Computed values

MoReS3Se in P3m1, -1.5% biaxial strain in the (0001) plane by GGA-PBE -> calculated band gap 0.00 eV
K1 La1 O6 Ti2 in Pmm2, fixed KLaZr2O6 cell by GGA-PBE -> calculated band gap 2.23 eV
marcasite iron disulphide in Pnnm, biaxial ε_∥ = -2%, (001) plane by GW (G₀W₀@PBE) -> calculated band gap 0.74 eV
monoclinic WO3 in P21/c, +2% biaxial strain in the (001) plane by HSE06@PBE -> calculated band gap 2.88 eV [measured: WO3 (P21/c): band gap = 2.8 eV (n-type)]
hydrophilite (calcium dichloride) by AM05 -> calculated band gap 5.47 eV [measured: band gap = 10.5 eV (single crystal, XPS and quantum yield)]
alpha-trisilicon tetranitride by PBE0@PBE -> calculated band gap 6.80 eV [measured: optical gap = 5.6 eV (powder, diffuse reflectance edge)]
Hf1 O6 Sr2 Zr1 in C2/m by GGA-PBE -> calculated band gap 3.76 eV
I2 Mg1 O6 in P21 by PBEsol+D3(BJ) -> calculated band gap 3.36 eV
Ge1 Li2 O6 W1 in P4/m, fixed Li2PbWO6 cell by HSE06 -> calculated band gap 2.16 eV
Li1 O1 Sb1 Se1 in R3m by PBE+U -> calculated band gap 1.32 eV
wurtzite carborundum, from an initial WZ structure by HSE06@PBE -> calculated band gap 3.20 eV [measured: band gap = 3.2 eV (2H)]
H2 K1 Li1 O2 in C2 by HSE06 -> calculated band gap 5.01 eV
wurtzite InP in P63mc by GGA-PBE -> calculated band gap 0.50 eV [measured: InP (P63mc): band gap = 1.42 eV (nanostructure, 300 K, photoluminescence)]
B2 Ba1 S4 in Cc, biaxial ε_∥ = -1.2%, (100) plane by HSE06@PBE -> calculated band gap 3.54 eV
rhombohedral lanthanum aluminum oxide, uniaxial [0001] strain of +3%, laterally clamped by GGA-PBE -> calculated band gap 4.00 eV [measured: unstrained LaAlO3 (perovskite, R-3c): band gap = 5.6 eV]
K2CuBiF6 in P4/mmm by r2SCAN+D3(BJ) -> calculated band gap 0.00 eV
C3 Ta2 Ti1 in P-3m1 by rev-vdW-DF2 -> calculated band gap 0.00 eV
cubic cadmium(II) fluoride by LDA -> calculated band gap 3.01 eV [measured: band gap = 8.0 eV (approximate)]
N5 Nb1 Ti4 in C2/m, -1% [100] uniaxial strain by r²SCAN -> calculated band gap 0.00 eV
2H-tungsten(IV) selenide in P63/mmc, -3% [0001] uniaxial strain by LDA -> calculated band gap 0.69 eV [measured: unstrained WSe2 (layer-type, P63/mmc): band gap = 1.2 eV]
Br2 I2 Pb1 Sn1 in Pm by HSE06@PBE -> calculated band gap 2.40 eV
Hf2 S1 Se5 Zr1 in P3m1, uniaxial [0001] strain of +1%, laterally clamped by r²SCAN -> calculated band gap 0.66 eV
Mo1 O4 W1, two-dimensional crystal by GGA-PBE -> calculated band gap 1.09 eV
Mo1 O12 W3 in Pmm2 by HSE06@PBE -> calculated band gap 2.00 eV
Mo1 O6 W1 in Cmm2, -1.5% [001] uniaxial strain by HSE06@PBE -> calculated band gap 2.95 eV
N5 Nb3 Ti2 in R-3m, at 20 GPa by GGA-PBEsol -> calculated band gap 0.00 eV
Ruddlesden-Popper dibarium stannate in I4/mmm, biaxial ε_∥ = -3%, (110) plane by PBE0@PBE -> calculated band gap 5.40 eV
O8 Ti1 V1 W2 in Pmmm, biaxial ε_∥ = +3%, (001) plane by GGA-PBE (remark: doubtful) -> calculated band gap 0.00 eV
RbKCl2 in P4/mmm, +1% uniaxial strain along [100] by GGA-PBE -> calculated band gap 4.86 eV
Heusler MnFe2Si, +2.4% [111] uniaxial strain by GGA-PBEsol -> calculated band gap 0.00 eV
cadmium metastannate in R32, biaxial ε_∥ = +3%, (0001) plane by WC -> calculated band gap 0.31 eV [measured: unstrained CdSnO3 (perovskite): band gap = 3.0 eV]
Al1 B2 Ga1 N4 in P-42m by PBE0@PBE -> calculated band gap 5.31 eV